Computed values

[PET-OMAD-S (machine-learned potential)] rhombohedral ZnHg6Te7 in R3m: arithmetic mean of the Voigt and Reuss shear moduli = 11.92 GPa, modulus of elasticity (Hill average) = 32.58 GPa, second-order elastic constant C11 = 60.86 GPa, second-order elastic constant C12 = 32.74 GPa, second-order elastic constant C13 = 27.64 GPa, second-order elastic constant C33 = 70.05 GPa
[DFT-PBEsol] Fe8Rh3Pd2Ni3 in Amm2: cell volume per atom = 12.1 Å3/atom
[DFT-r2SCAN] CsYHgSe3 in Cmcm, +0.75% uniaxial strain along [010]: cell volume per atom = 32.2 Å3/atom [measured: unstrained CsYHgSe3 (Cmcm): volume = 30.65 Å³/atom (153 K, diffraction)]
[DFT-r2SCAN] monoclinic ordered ScGa2Al0.5In0.5O6 in C2, +2% strain along the [100] axis, no transverse cell relaxation: mean nearest-neighbour distance = 1.891 Å, d_min(Ga–first shell) = 1.830 Å, maximum distance from Ga to its first-shell neighbors = 1.903 Å
[DFT-PBEsol] monoclinic NiAg5In4 in C2/m: electronic density of states near the Fermi level (within about 0.2 eV) = 0.429 states/eV per atom
[DFT-HSE06] orthorhombic VMo6Cr in Cmmm: θD^el = 485.9 K
[DFT-PBEsol] cubic YScZnIn in F-43m: calculated E_gap = 0.00 eV
[rVV10] W2N3I3 in Pm (remark: doubtful): electronic density of states near the Fermi level (within about 0.2 eV) = 0.376 states/eV per atom
[LDA+U+SOC] rhombohedral SrMnO3 in R-3c (remark: not the ground state): electronic density of states near the Fermi level (within about 0.2 eV) = 0.243 states/eV per atom, maximum atom-resolved spin moment = 2.905 μB, largest single-atom μ_orb (magnitude) = 0.030 μB [measured: SrMnO3 (Pm-3m): ordered moment = 2.6 μB (for Mn, 77 K, neutron diffraction)]
[DFT-r2SCAN] Sb2SeS2, ultrathin sheet: ionization energy = 5.43 eV
[vdW-DF2] tetragonal RhPtAl2 in P4/mmm: K0 = 159 GPa
[DFT-r2SCAN] MgScRhPt in P4/nmm: cell volume per atom = 16.1 Å3/atom
[DFT-PBEsol] In2GaAlS4 in I-4: cell volume per atom = 23.5 Å3/atom
[DFT-PBEsol] Ag2Cu2O3 in I41/amd, at 3 GPa (remark: doubtful): magnetization M = 0.07 μB/atom
[DFT-HSE06] tetragonal W4Ag in I4/m: calculated E_gap = 0.00 eV
[DFT-HSE06] monoclinic ordered CrTa0.5Nb0.5C2 in P2/m: polycrystalline longitudinal sound velocity = 7.982 km s⁻¹, S-wave velocity of the polycrystalline material = 4.946 km s⁻¹, θD^el = 748.6 K
[DFT-r2SCAN] Sc2GeO4 in R-3m, at 6 GPa: calculated minimum direct band gap = 2.494 eV
[SOGGA] tetragonal NaNiTl2F6 in I4/mmm, constrained to the NaPdTl2F6 lattice: maximum atom-resolved spin moment = 0.765 μB
[DFT-PBEsol] tetragonal ordered Cd0.8Mg0.2S in I-4m2: second-order elastic constant C13 = 54.35 GPa, second-order elastic constant C33 = 71.96 GPa, second-order elastic constant C44 = 26.13 GPa, ν_VRH = 0.368, polycrystalline longitudinal sound velocity = 4.412 km s⁻¹, S-wave velocity of the polycrystalline material = 2.013 km s⁻¹
[OFR2] cubic Cr3Ru in Pm-3n, constrained to the Cr3Co lattice: electronic density of states near the Fermi level (within about 0.2 eV) = 1.236 states/eV per atom, maximum atom-resolved spin moment = 0.000 μB
[DFT-PBEsol] trigonal Rb2Sn2AsBi in P3m1 (remark: without LO-TO splitting): highest optical phonon frequency at Γ = 188 cm⁻¹
[DFT-PBEsol] monoclinic Sn4PbSiN2 in P2/m: electronic density of states near the Fermi level (within about 0.2 eV) = 0.401 states/eV per atom
[DFT-PBEsol] tetragonal USb2 in P4/nmm: electronic density of states near the Fermi level (within about 0.4 eV) = 2.154 states/eV per atom, maximum atom-resolved spin moment = 1.815 μB [measured: ordered moment = 1.9 μB (for U, at a low temperature, by neutron diffraction, on a single crystal)]
[DFT-PBEsol] orthorhombic Sc2S2Te in Immm, +3% equibiaxial strain in (001), other strain components zero: reciprocal of the direction-averaged inverse hole effective mass = 0.278 m₀, strain energy per atom = 18.99 meV/atom, direction-averaged in-plane stress σip (positive for tension) = 4.142 GPa
[DFT-PBEsol] orthorhombic HgMg2Te3 in Imm2: me* = 0.12 m₀
[r2SCAN+D3(BJ)] orthorhombic CO2 in Pbcn, biaxially strained by -2.25% in the (100) plane: cell volume per atom = 13.8 Å3/atom [measured: unstrained CO2 (Pa-3): volume = 14.82 Å³/atom (150 K, diffraction)]
[DFT-HSE06] orthorhombic TiW2Ga3 in Cmmm: E_form = -0.02 eV/atom
[PET-OMat-S (machine-learned potential)] Cr3Si-type Nb3Pt: cell volume per atom = 17.6 Å3/atom [measured: volume = 17.13 Å³/atom (diffraction)]
[PET-OMAD-S (machine-learned potential)] Au3AgIn3Sb2 in I-4m2, -2% biaxial strain in the (110) plane: cell volume per atom = 23.2 Å3/atom
[HSEsol] tetragonal SrCuSF in P4/nmm (remark: doubtful): reciprocal of the direction-averaged inverse hole effective mass = 0.848 m₀
[DFT-r2SCAN] rhombohedral Nb4W2CoCu in R-3m: S-wave velocity of the polycrystalline material = 2.533 km s⁻¹, θD^el = 336.0 K
[DFT-HSE06] InAl3P3As in P3m1: mass density = 3.387 g/cm³, mean nearest-neighbour distance = 2.404 Å, lattice constant a = 3.970 Å, c-axis length = 13.06 Å, mean In-site bond distance (CN = 4) = 2.506 Å